Calculated properties

YIn2BN4 (I4/mmm) / DFT (PBE) / lowest optical-branch frequency at the BZ center (negative for an imaginary mode) -473.4 cm-1
PtNi2 (#10), (001)-plane biaxial strain: +1.5% / EAM (force field) / mean atomic volume 12.0 Å³ per atom
GeSb2Se4, sheet, -1% uniaxial strain in its plane, at right angles to a shortest lattice vector / rev-vdW-DF2 / average distance from each atom to its closest neighbor 2.775 Å / thickness d from the bottommost to the topmost atom 10.56 Å / shortest Se–X distance (X in the first shell) 2.623 Å / longest Se–X distance (X = first-shell neighbor) 2.997 Å / resulting in-plane strain in the transverse direction 0.312 %
B4SbP3 (P-43m), +3% biaxial strain in the (110) plane / DFT (PBEsol) / mh* (harmonic average over directions) 0.317 mₑ
SbNbO4 (#14) / SevenNet-0 (machine-learned potential) / mean atomic volume 14.5 Å³ per atom; vs experimental value: SbNbO4 (Pna21): volume = 13.47 Å³/atom (diffraction)
CdBeF4 (Cmmm) / PBE+U / mh* (harmonic average over directions) 1.587 mₑ
α-LiSiNO, [010] axis strained uniaxially by -2.4% / PET-OMAD-S (machine-learned potential) / mean atomic volume 9.7 Å³ per atom
MnCoSn2 (#225), -2.4% equibiaxial strain in (111), other strain components zero / DFT (PBEsol) (remark: not the ground state) / total magnetic moment per atom 0.06 μ_B/atom
NaY2CuS4 (#63) / DFT (PBEsol) / longest Y–X distance (X = first-shell neighbor) 2.741 Å
gray tin (Sn), pressure: 0.5 GPa / DFT (r2SCAN) / mean atomic volume 35.0 Å³ per atom; vs experimental value: Sn (Fd-3m) at ambient pressure: volume = 34.19 Å³/atom (diffraction)
Si2C3 (#160), pressure: 9 GPa / DFT (PBEsol) / dilatation ΔV/V -4.124 %
SrH2 (#225) / DFT (PBEsol) / lowest optical-branch frequency at the BZ center (negative for an imaginary mode) 627.3 cm-1 / mean high-frequency relative permittivity 3.825 / long-wavelength refractive index n∞ averaged over polarisation directions 1.956 / linear birefringence (e-ray index minus o-ray index) 0.000
ordered AlSe0.75S0.25 (#156) / r2SCAN+D3(BJ) / formation enthalpy -0.86 eV per atom
GaBNP (P3m1) / WC / mean atomic volume 11.9 Å³ per atom
SnGe7S2Se6 (#6), (001)-plane biaxial strain: -0.8% / DFT (PBEsol) / calculated bandgap energy 0.41 eV
CrNbN2 (#156) / MACE-MPA-0 (machine-learned potential) (remark: without LO-TO splitting) / highest phonon wavenumber at q = 0 (without LO–TO splitting) 535 cm-1